First-principles data

When Li2Nb4O11 (C2/m) (at 3 GPa) is calculated with PBE+D3(BJ), the average volume per atom is 13 Å³/atom.

When RuRhAl (Pmmm) is calculated with PBEsol, the average volume per atom is 16 Å³/atom.

When alpha-dirhodium trioxide (+0.8% biaxial strain in the (0001) plane) is calculated with SevenNet-0+D3(BJ) (machine-learned potential), the average volume per atom is 11 Å³/atom.

We ran PET-OMat-S (machine-learned potential) on TiCo (P4/nmm) and found that its average volume per atom is 13 Å³/atom.

When cubic Laves phase CaAl2 is calculated with rev-vdW-DF2, the average volume per atom is 21 Å³/atom. In experiments on it, the volume is 21.49 Å³/atom (diffraction).

We ran PBE on Zn2HfSnO6 (R3) and found that its average volume per atom is 12 Å³/atom.

When Nb3Hf2C2N3 (Imm2) is calculated with PBE, the average volume per atom is 11 Å³/atom.

We ran PBEsol on GaAlO3 (Cm) (+1% uniaxial strain along [001]) and found that its average volume per atom is 10 Å³/atom.

We ran rev-vdW-DF2 on 2H-MoSe2 (P63/mmc) and found that its average volume per atom is 20 Å³/atom.

We ran PBE on Mg7Ti (P-6m2) and found that its average volume per atom is 22 Å³/atom.

When tetragonal caesium superoxide (I4/mmm) is calculated with PBEsol, the average volume per atom is 22 Å³/atom. When it is measured, the volume is 24.55 Å³/atom (diffraction).

When NaPt3B (P6/mmm) is calculated with PBE, the average volume per atom is 15 Å³/atom. As measured, it has a volume of 14.67 Å³/atom (diffraction).